## CoPt7Ge2 (Cm, #8)
HSE results
cell volume per atom: 16 Å³/atom

## Heusler VCo2Ga
PET-OMat-S (machine-learned potential) results
cell volume per atom: 12 Å³/atom
lab value: volume = 12.08 Å³/atom (diffraction)